Simulation summary

Formula; Symmetry; Theory; Bulk modulus [GPa]; lab value
KLiMn2As2; P4/nmm; r2SCAN meta-GGA; 35; -
ordered Sr₃Ge₀.₇₅Si₀.₂₅O₂; I23; r2SCAN meta-GGA; 57; -
Ga₂IrLiMg₃Pt; P3̄m1; r2SCAN+rVV10; 88; -
MgZn2Be3S6; Pna21; r2SCAN meta-GGA; 83; -
LiAgZn4Al2O8; Pc; r2SCAN meta-GGA; 126; -
Mo5OsGaSi; P4mm; DFT (PBEsol); 254; -
Ag₇F₄₈GdInMn₇; P1; r2SCAN+U; 32; -
Ge₃PuY₃; R3c; r2SCAN meta-GGA; 67; -
YHfAu5; P4/nmm; r2SCAN meta-GGA; 137; -
Be₃₀La₂Si₃; P6̄; r2SCAN meta-GGA; 107; -
O₄PtZr; P4̄2₁m; r2SCAN meta-GGA; 231; -
ordered Sr₀.₅Ca₀.₅HfO₃; Pmn2₁; r2SCAN+rVV10; 171; -
Ac2HfSe5; Pnma; r2SCAN meta-GGA; 71; -
Co3NiSi4; R3; r2SCAN meta-GGA; 238; -
Hg₂S₃Zn; Cmc2₁; r2SCAN+rVV10; 68; -
As₄CdLi₂O₁₂; R3̄; r2SCAN+rVV10; 128; -
CaGe₃Ir; I4mm; r2SCAN meta-GGA; 99; -
monoclinic Y2O3; C2/m; r2SCAN+rVV10; 157; bulk modulus = 155 GPa (powder, pressure-volume equation of state)
FeGa₆Ni; Pmn2₁; r2SCAN+rVV10; 101; -
Bi₆Rh; R3̄m; r2SCAN+rVV10; 34; -
FrLiAl4Sb2Te4; C2; r2SCAN+D4; 27; -
Cr₃Fe₂O₁₂; P1̄; r2SCAN+U; 57; -
Li4Zn3S5; P-4m2; r2SCAN meta-GGA; 61; -
Ca5Cu2Ga2As4S2; P63mc; r2SCAN+rVV10; 67; -